First-principles data

DFT-r2SCAN predicts that cubic Al (#229) has a volume of 16.2 Å³ per atom. Experiment gives Al (Fm-3m) a volume of 16.60 Å³/atom (diffraction).
rigid-ion Morse (force field) gives rhombohedral AlO3Sc (#155) (+1.5% (10-10) biaxial strain) a volume of 10.3 Å³ per atom. As measured, unstrained AlO3Sc (Pnma) has a volume of 9.30 Å³/atom (diffraction).
DFT-PBE predicts that monoclinic CdSeTeZn (#6) (-1% (001) biaxial strain) has a volume of 29.2 Å³ per atom.
r2SCAN+D3(BJ) gives tetragonal Te (#123) a volume of 31.7 Å³ per atom. Measurements on Te (P3121) find a volume of 33.94 Å³/atom (diffraction).